First-principles data

Formula & Space group & System & Functional & Remark & Result & lab value \\
\hline
BaGd$_2$CuO$_5$ & Pnma, #62 & - & HSE06+D3 & of the electrons alone, at long wavelengths & refractive index n 2.09; Δn 0.0620 & - \\
zinc-blende InSb & - & - & revPBE & - & rigidity modulus μ of the isotropic aggregate 19.0 GPa; isotropic Young's modulus 48.0 GPa; isotropic Poisson's ratio 0.261; elastic stiffness constant C$_{11}$ 50.7 GPa; elastic stiffness constant C$_{12}$ 24.9 GPa; elastic stiffness constant C$_{13}$ 24.9 GPa & shear modulus = 23 GPa (isotropic average), Young's modulus = 61.9 GPa (zincblende, isotropic polycrystal average), Poisson's ratio = 0.298 (isotropic average of measured elastic constants), C11 = 66.08 GPa (zinc blende, 300 K), C12 = 36.45 GPa (300 K, ultrasound) \\
Cr$_5$B$_3$ & I4/mcm, #140 & - & DFT-PBEsol & - & atomic volume 8.9 Å^3/atom & volume = 9.18 Å³/atom (diffraction) \\
claudetite (As$_2$O$_3$) & P2$_1$/c, #14 & geometry optimized at the r²SCAN+rVV10 level & LC-ωPBE & - & calculated smallest direct band-gap energy E$_g$,dir 10.47 eV & band gap = 4.0 eV (monoclinic) \\
rock-salt NaI & - & - & SCAN & - & rigidity modulus μ of the isotropic aggregate 9.97 GPa; isotropic Young's modulus 25.0 GPa; isotropic Poisson's ratio 0.253; elastic stiffness constant C$_{11}$ 36.2 GPa; elastic stiffness constant C$_{12}$ 7.1 GPa; elastic stiffness constant C$_{13}$ 7.1 GPa & shear modulus = 8.59 GPa (NaCl structure, polycrystal, 298 K, Voigt-Reuss-Hill average of single-crystal constants, from single-crystal elastic constants), Young's modulus = 21.85 GPa (NaCl structure, polycrystal, 298 K, Voigt-Reuss-Hill average of single-crystal constants, from single-crystal elastic constants), Poisson's ratio = 0.25 (298.15 K), C11 = 29.31 GPa (single crystal, 293 K, ultrasonic), C12 = 9 GPa (single crystal) \\
beta-FeB & Pnma, #62 & - & DFT (LDA) & - & rigidity modulus μ of the isotropic aggregate 139 GPa; isotropic Young's modulus 366 GPa; isotropic Poisson's ratio 0.321; elastic stiffness constant C$_{11}$ 414 GPa; elastic stiffness constant C$_{12}$ 327 GPa; elastic stiffness constant C$_{13}$ 224 GPa & Young's modulus = 600 GPa (orthorhombic), Poisson's ratio = 0.15 \\
Zn$_3$P$_2$S$_8$ & P-4n2, #118 & - & B3LYP & - & formation energy -0.56 eV/atom & - \\
rhombohedral BiI3 & R-3 & - & RPBE & it relaxed far from the starting structure & atomic volume 61.5 Å^3/atom & volume = 42.23 Å³/atom (diffraction) \\
tetragonal CeCu2Si2 & I4/mmm & - & RPBE & - & atomic volume 16.8 Å^3/atom & volume = 16.59 Å³/atom (198 K, diffraction) \\
ScOs2 & P63/mmc & - & MACE-MPA-0 (a learned potential that was trained on PBE), at its own relaxed structure and not DFT's & - & atomic volume 16.8 Å^3/atom & - \\
Ag8GeS6 & Pna21 & - & r2SCANh & - & formation energy -0.26 eV/atom & formation enthalpy = -288 kJ/mol (at 298 K, by electromotive force measurements) \\
UB2 & P6/mmm & - & r2SCANh & - & formation energy -0.65 eV/atom & formation enthalpy = -164.5 kJ/mol (298 K) \\
zinc-blende ZnSe & F-43m, #216 & - & AM05 & - & rigidity modulus μ of the isotropic aggregate 29.5 GPa; isotropic Young's modulus 76.3 GPa; isotropic Poisson's ratio 0.294; elastic stiffness constant C$_{11}$ 86.6 GPa; elastic stiffness constant C$_{12}$ 49.4 GPa; elastic stiffness constant C$_{13}$ 49.4 GPa & shear modulus = 29 GPa (polycrystal, 298 K), Young's modulus = 70.9 GPa, Poisson's ratio = 0.28 (zinc blende), C11 = 81 GPa (cubic ZnS structure), C12 = 46.2 GPa \\
frohbergite (FeTe$_2$) & - & - & DFT-PBE & - & atomic volume 21.3 Å^3/atom & volume = 21.44 Å³/atom (diffraction) \\
NaAsS$_2$ & P2$_1$/c, #14 & - & DFT (LDA) & - & lattice constant a 5.656 Å; unit-cell parameter b 11.028 Å; length of lattice vector c 5.419 Å; crystallographic angle β 92.37 deg & - \\
body-centered tetragonal NbO$_2$ & I4$_1$/a, #88 & - & SCAN & - & atomic volume 11.7 Å^3/atom & volume = 11.72 Å³/atom (diffraction) \\